At the r2SCAN+U level, monoclinic antimony(III) phosphate in P21/m, #11 shows an average volume per atom of 14.0 Å³ per atom.
At the r²SCAN level, PbSb2F12 in Pa-3 shows an average volume per atom of 14.4 Å³ per atom.
According to HSE06, Cu2InAlS4 in I-4 has an average volume per atom of 20.1 Å³ per atom.
At the r²SCAN level, tetragonal RhPtCu2Zn4 in I4/mmm, #139 shows an average volume per atom of 13.1 Å³ per atom.
According to r2SCAN+D3, SrBiO3 in P21/c has an average volume per atom of 15.3 Å³ per atom. Experiment gives SrBiO3 (P21/c) a volume of 15.38 Å³/atom (diffraction).
At the r²SCAN level, rhombohedral BaRh2O4 in R-3m, #166 shows an average volume per atom of 14.4 Å³ per atom.
At the PBE level, tetragonal MnHf2O6 in P42/mnm, #136 shows an average volume per atom of 11.7 Å³ per atom.
According to r²SCAN, rhombohedral Rh4Ge3Sb6Te3 in R3, #146 has an average volume per atom of 23.9 Å³ per atom.
At the r2SCAN+rVV10 level, Ta3Nb2S2 in I4/mmm shows an average volume per atom of 17.1 Å³ per atom.
According to PBEsol, MnTe in P63/m has an average volume per atom of 22.3 Å³ per atom. Experimentally, MnTe (P63/mmc) has a volume of 25.25 Å³/atom (diffraction).
According to r²SCAN, Fe2CoRh in Fm-3m has an average volume per atom of 12.5 Å³ per atom.
At the PBE level, rhombohedral CdBrCl in R3m, #160 shows an average volume per atom of 32.1 Å³ per atom.
At the r²SCAN level, Zr3Ti2Bi3 in P63/mcm shows an average volume per atom of 22.2 Å³ per atom.
At the r²SCAN level, tetragonal Ba4Pb3O10 in I4/mmm, #139 shows an average volume per atom of 16.6 Å³ per atom.
According to PBE, orthorhombic CaPtGa in Pnma, #62 has an average volume per atom of 20.3 Å³ per atom. In the lab, CaPtGa (Pnma) shows a volume of 20.14 Å³/atom (diffraction).
According to r2SCAN+rVV10, trigonal Cs2TlBiBr6 in P-3m1, #164 has an average volume per atom of 41.6 Å³ per atom.
At the PBE+U level, Cu2MnF6 in P21/c shows an average volume per atom of 12.7 Å³ per atom.
At the PBE level, cubic mercury oxide in F-43m, #216 (spin-unpolarized) shows an average volume per atom of 18.5 Å³ per atom. When HgO (Imm2) is measured, the volume is 16.13 Å³/atom (diffraction).
At the r2SCAN+rVV10 level, monoclinic FeNb2S4 in Cc, #9 shows an average volume per atom of 17.1 Å³ per atom.
At the r2SCAN+rVV10 level, monoclinic TlHg3O2F3 in C2/c, #15 shows an average volume per atom of 16.4 Å³ per atom.
At the PBE level, nickel titanium austenite shows an average volume per atom of 13.7 Å³ per atom. As measured, TiNi (P21/m) has a volume of 13.70 Å³/atom (diffraction).
At the HSEsol level, cubic indium(I) chloride in Pm-3m, #221 shows an average volume per atom of 26.4 Å³ per atom. When InCl (P213) is measured, the volume is 29.56 Å³/atom (diffraction).
At the r²SCAN level, cubic NbRu3B in Pm-3m, #221 shows an average volume per atom of 13.3 Å³ per atom.
At the r²SCAN level, cubic Mn3FeN in Pm-3m, #221 shows an average volume per atom of 12.0 Å³ per atom.
At the r²SCAN level, huntite-type YGa3(BO3)4 in R32 shows an average volume per atom of 9.6 Å³ per atom.
According to PBE, LiBeN in P213 has an average volume per atom of 7.8 Å³ per atom. In experiments on LiBeN (P21/c), the volume is 8.58 Å³/atom (diffraction).
According to r²SCAN, CaCu3Ti4O12 in Im-3 has an average volume per atom of 10.1 Å³ per atom. When it is measured, the volume is 10.01 Å³/atom (diffraction).
At the PBE level, hexagonal Ta7N9 in P-6, #174 shows an average volume per atom of 10.6 Å³ per atom.
According to r²SCAN, orthorhombic TaBeB2 in Pnma, #62 has an average volume per atom of 8.9 Å³ per atom.
At the r²SCAN level, orthorhombic HfNiAl in Pnma, #62 shows an average volume per atom of 15.5 Å³ per atom.
According to PBE, rhombohedral Cs5GdO4 in R3, #146 has an average volume per atom of 33.1 Å³ per atom.
According to r2SCAN+rVV10, CsMgAs in P4/nmm has an average volume per atom of 30.2 Å³ per atom.